Calculated properties

| compound | symmetry | system | observed | functional | remark | result |
|---|---|---|---|---|---|---|
| Ca2Pd3Cu | R-3m | - | - | HSE06 | - | average DOS within approximately ±0.2 eV of the Fermi level 0.302 states/eV per atom |
| HfSnPtSe6 | R3 | +1.2% biaxial strain in the (0001) plane | - | HSE06+D3(BJ) | - | calculated band gap 0.9 eV |
| Ge3C | R-3m | +1.6% biaxial strain in the (0001) plane | - | r2SCAN | without LO-TO splitting | highest Γ-point phonon frequency 644 1/cm |
| In6NP5 | P3m1 | - | - | r2SCAN | - | volume per atom 24 A^3/atom |
| PbSnO3 | R-3 | at 3 GPa | PbSnO3 (Fd-3m) at ambient pressure: band gap 2.8 eV (powder, UV-vis diffuse reflectance) | PBEsol | - | calculated band gap 2.3 eV |
| SiSe | Cmc21 | - | - | r²SCAN+rVV10 | - | volume per atom 24 A^3/atom |
| FeCo5Te6 | R-3 | - | - | PBEsol | - | E_f -0.1 eV per atom |
| Ti4Ni4In2SbAs | I-4 | - | - | HSE06 | - | lowest Γ-point phonon frequency excluding acoustic modes (imaginary reported as negative) 105.6 1/cm |
| TiSi3C4 | R3m | at 4 GPa | - | AM05 | - | calculated minimum direct band gap 1.529 eV |
| TaMoIr2 | Cmmm | - | - | HSE06 | - | average DOS within approximately ±0.2 eV of the Fermi level 0.538 states/eV per atom; avg. Fermi velocity v_F 7.048 10⁵ m/s |
| AgCOBr | Pmn21 | - | - | r²SCAN+D3(BJ) | - | volume per atom 22 A^3/atom |
| WZrS2Se2 | P3m1 | on the lattice of WVS2Se2 | - | rVV10 | without LO-TO splitting | highest Γ-point phonon frequency 394 1/cm |
| CdIr2Sn2 | P-3m1 | +3% biaxial strain in the (0001) plane, other dimensions held | - | r2SCAN | - | average DOS within approximately ±0.2 eV of the Fermi level 0.462 states/eV per atom; ⟨σ_∥⟩ (tension positive) 7.771 GPa |
| Cs2HgPo2 | C2/m | - | - | PET-MAD-S 1.6 (machine-learned potential) | doubtful: it relaxed to a cell whose proportions differ from the given one's by over 8% | volume per atom 51 A^3/atom |
| KLi2AsS4 | I-42m | - | - | PET-MAD-S 1.6 (machine-learned potential) | - | E_f -1.0 eV per atom |
| Y2NiZnC | P4/mmm | - | - | optB86b-vdW | - | E_f -0.4 eV per atom |
| In2Ga2AsP2Sb | P2 | -2% biaxial strain in the (100) plane | - | MACE-MPA-0 (machine-learned potential) | - | strain energy 4.912 meV/atom; ⟨σ_∥⟩ (tension positive) -1.502 GPa |
| LiIn2SbS2 | I-4m2 | - | - | vdW-DF-cx | - | E_f -0.6 eV per atom |
| CdZnO2 | I41/amd | - | - | r2SCAN | - | theoretical density 7.525 g cm⁻³; mean NN distance 2.096 angstrom; a 4.580 angstrom; c lattice constant 8.829 angstrom; average nearest-neighbor distance at the 6-coordinate Cd site 2.326 angstrom |
| InAl3N2Sb2 | R3m | - | - | r2SCAN | - | theoretical density 4.801 g cm⁻³; mean NN distance 2.166 angstrom; a 3.815 angstrom; c lattice constant 38.46 angstrom; average nearest-neighbor distance at the 4-coordinate N site 2.165 angstrom |
| VRh | Cmmm | +3% biaxial strain in the (100) plane | - | PBEsol | - | lowest Γ-point phonon frequency excluding acoustic modes (imaginary reported as negative) 131.3 1/cm |
| Sr3AsClBr2 | P4/mmm | - | - | PBEsol | - | average electron effective mass 0.37 m_0 |
| Ge2Si3 | R-3m | - | - | HSE12s+SOC | - | calculated band gap 1.0 eV |
| MgZn2P2 | P-3m1 | - | - | HSE06 | - | lowest Γ-point phonon frequency excluding acoustic modes (imaginary reported as negative) 104.0 1/cm |
| Nb2MoRu9 | P-3m1 | - | - | PBEsol+SOC | - | average DOS within approximately ±0.4 eV of the Fermi level 1.073 states/eV per atom |
| Ta5Zr | P2/m | - | - | PET-OMat-S (machine-learned potential) | - | max. Γ phonon freq. (computed cell) 174.6 1/cm |
| HfTe | P-6m2 | at 2 GPa | - | PBEsol | - | volume per atom 22 A^3/atom |
| TiCu2Zn | Fm-3m | - | - | r2SCAN | - | theoretical density 7.642 g cm⁻³; mean NN distance 2.569 angstrom; a 5.933 angstrom; average nearest-neighbor distance at the 12-coordinate Cu site 2.702 angstrom |
| Ca2AgAl7 | P-4m2 | - | - | PET-MAD-S 1.6 (machine-learned potential) | - | E_f -0.2 eV per atom |
| Co3CuAl4 | P4/mmm | - | - | optPBE-vdW | without LO-TO splitting | highest Γ-point phonon frequency 384 1/cm |
| In5N2PAs2 | R3m | +2.4% biaxial strain in the (0001) plane | - | HSE06 | - | calculated band gap 0.0 eV |
| MgZnCd2Te4 | Cm | -1.5% biaxial strain in the (010) plane | - | r2SCAN | without LO-TO splitting | highest Γ-point phonon frequency 264 1/cm |